First-principles data

Sc2S2BrI, neutral I vacancy in a sheet, 36-atom cell | HSE06 | theoretical largest energy gap near the Fermi level: 2.817 eV | theoretical energy separation between the highest filled and lowest empty states: 0.000 eV
monoclinic Al₂Mg₃GeO₈ (Cm), V_O⁰ defect (site 6 of 8), supercell size: 28 atoms | GW (G0W0 from r²SCAN) (remark: doubtful) | theoretical largest energy gap near the Fermi level: 2.660 eV
monoclinic Ga₂Cu₂SeTe₃ (C2) | PBEsol | theoretical largest energy gap near the Fermi level: 0.253 eV | theoretical energy separation between the highest filled and lowest empty states: 0.253 eV
3R-silver indium oxide | r²SCANh | theoretical largest energy gap near the Fermi level: 1.509 eV | theoretical energy separation between the highest filled and lowest empty states: 1.509 eV; vs experimental value: band gap = 1.9 eV (α, delafossite)
Cs2KRhCl6 (Fm-3m) | HSE06 | theoretical largest energy gap near the Fermi level: 3.431 eV | theoretical energy separation between the highest filled and lowest empty states: 3.431 eV
monoclinic scandium indium gallium nitride Sc₅In₂GaN₈ (Cm), V_N⁰ defect (site 6 of 8), supercell size: 32 atoms | r2SCAN | theoretical largest energy gap near the Fermi level: 1.019 eV | theoretical energy separation between the highest filled and lowest empty states: 0.000 eV
In3Al2N5 (R-3m), neutral N vacancy (site 3 of 3), 40-atom cell | r2SCAN | theoretical largest energy gap near the Fermi level: 1.342 eV | theoretical energy separation between the highest filled and lowest empty states: 0.000 eV; vs experimental value: Al0.40In0.60N (alloy, P63mc): optical gap = 2.3 eV (film, 298 K, apparent gap, high residual carrier concentration, optical transmittance)
Mg3Hg2Se5 (I-4m2) | HSE06 | theoretical largest energy gap near the Fermi level: 1.413 eV | theoretical energy separation between the highest filled and lowest empty states: 1.413 eV
monoclinic Ga₂Se₂Te (Cc) | PBEsol | theoretical largest energy gap near the Fermi level: 1.116 eV | theoretical energy separation between the highest filled and lowest empty states: 1.116 eV
Pb4Sn2Se3Te3 (P1) | vdW-DF3-opt1 | theoretical largest energy gap near the Fermi level: 0.296 eV | theoretical energy separation between the highest filled and lowest empty states: 0.296 eV
orthorhombic copper selenophosphate (Pmn2₁), Ir_Cu defect (site 1 of 2), sublattice concentration 1/12 | HSE06 | theoretical largest energy gap near the Fermi level: 0.637 eV | theoretical energy separation between the highest filled and lowest empty states: 0.637 eV; vs experimental value: undoped Cu3PSe4 (Pmn21): band gap = 1.35 eV (optical band gap)
1T-platinum disulfide (P3̄m1) | HSE06 | theoretical largest energy gap near the Fermi level: 1.195 eV | theoretical energy separation between the highest filled and lowest empty states: 1.195 eV; vs experimental value: band gap = 0.95 eV (layer-type structure)
orthorhombic In₂BaS₂Se₂ (Cccm) | HSEsol | theoretical largest energy gap near the Fermi level: 2.885 eV | theoretical energy separation between the highest filled and lowest empty states: 2.885 eV
Mg2Cd2ZnS5 (Cm), Ag substituting for Zn, 1 in 5 | PBEsol | theoretical largest energy gap near the Fermi level: 1.597 eV | theoretical energy separation between the highest filled and lowest empty states: 0.000 eV
SrBi2O4 (C2/m), H substituting for O (site 3 of 4), 1 in 16 | HSE06+D3(BJ) | theoretical largest energy gap near the Fermi level: 3.478 eV | theoretical energy separation between the highest filled and lowest empty states: 0.000 eV
zircon-type bismuth vanadate | DD-RSH-CAM | theoretical largest energy gap near the Fermi level: 4.587 eV | theoretical energy separation between the highest filled and lowest empty states: 4.587 eV
monoclinic cesium rubidium thallium iodide CsRbTl₂I₄ (P2/m), V_Tl⁰ defect (site 2 of 2), supercell size: 32 atoms | HSE06 | theoretical largest energy gap near the Fermi level: 3.478 eV | theoretical energy separation between the highest filled and lowest empty states: 0.000 eV | net magnetic moment of the simulation cell (spin only): 0.999 Bohr magnetons | max. atomic spin moment m_s: 0.101 Bohr magnetons
GaS (R-3m), Al substituting for Ga, 12.5% Al | DSH | theoretical largest energy gap near the Fermi level: 2.923 eV | theoretical energy separation between the highest filled and lowest empty states: 2.923 eV; vs experimental value: GaS (3-layer polytype, R-3m): band gap = 2.55 eV (film, room-temperature photoluminescence)
orthorhombic lanthanum gold sulfide LaAuS₂ (Pbcm), Sᵢ⁰ defect, supercell size: 32 atoms | vdW-DF-cx | theoretical largest energy gap near the Fermi level: 1.230 eV | theoretical energy separation between the highest filled and lowest empty states: 1.230 eV
Cs2Pt3S4 (Fmmm), Te substituting for S, 1 in 16 | HSE06 | theoretical largest energy gap near the Fermi level: 2.562 eV | theoretical energy separation between the highest filled and lowest empty states: 2.562 eV
monoclinic lanthanum(III) tungstate (C2/c), Ru_W defect (4-fold site), sublattice concentration 1/6 | AM05 (remark: doubtful) | theoretical largest energy gap near the Fermi level: 1.746 eV
Pb5S2Se3 (C2/m), In substituting for Pb (next to 6 Se), 1 in 15 | HSE06 | theoretical largest energy gap near the Fermi level: 0.737 eV | theoretical energy separation between the highest filled and lowest empty states: 0.000 eV
monoclinic silver hafnium fluoride Ag₃HfF₇ (Cm), Cl_F defect (site 2 of 5), 3.57% Cl substitution | HSE06 | theoretical largest energy gap near the Fermi level: 3.100 eV | theoretical energy separation between the highest filled and lowest empty states: 3.100 eV
hexagonal diamond silicon | LDA | theoretical largest energy gap near the Fermi level: 0.311 eV | theoretical energy separation between the highest filled and lowest empty states: 0.311 eV; vs experimental value: band gap = 1.2 eV (4-layer polytype, optical transmission)
Cs3ZnH5 (I4/mcm) | HSE06 | theoretical largest energy gap near the Fermi level: 3.716 eV | theoretical energy separation between the highest filled and lowest empty states: 3.716 eV
orthorhombic GaBNP (Pmc2₁), Al_B defect, sublattice concentration 1/8 | r²SCAN+D3(BJ) | theoretical largest energy gap near the Fermi level: 0.917 eV | theoretical energy separation between the highest filled and lowest empty states: 0.917 eV
orthorhombic HgCu₂SiS₂Se₂ (Fmm2), In_Si defect, sublattice concentration 1/4 | HSE06 | theoretical largest energy gap near the Fermi level: 1.164 eV | theoretical energy separation between the highest filled and lowest empty states: 0.000 eV
MoWS₃Se, two-dimensional (2D) nanosheet | HISS | theoretical largest energy gap near the Fermi level: 2.236 eV | theoretical energy separation between the highest filled and lowest empty states: 2.236 eV
rhombohedral SnGe₃Si₂N₈ (R3̄m) | DD-RSH-CAM | theoretical largest energy gap near the Fermi level: 3.183 eV | theoretical energy separation between the highest filled and lowest empty states: 3.183 eV
K2BaCuN6O12 (Fmmm), neutral O vacancy (site 3 of 3), 44-atom cell | r²SCANh | theoretical largest energy gap near the Fermi level: 1.662 eV | theoretical energy separation between the highest filled and lowest empty states: 1.662 eV | net magnetic moment of the simulation cell (spin only): 0.000 Bohr magnetons | max. atomic spin moment m_s: 0.624 Bohr magnetons
monoclinic ordered Sc₀.₂In₀.₈N (Cm), Nᵢ⁰ defect, supercell size: 30 atoms | HSE06 (remark: doubtful) | theoretical largest energy gap near the Fermi level: 0.740 eV
monoclinic ordered Ga₀.₈₇₅Al₀.₁₂₅P (Cm) | PBEsol | theoretical largest energy gap near the Fermi level: 0.658 eV | theoretical energy separation between the highest filled and lowest empty states: 0.658 eV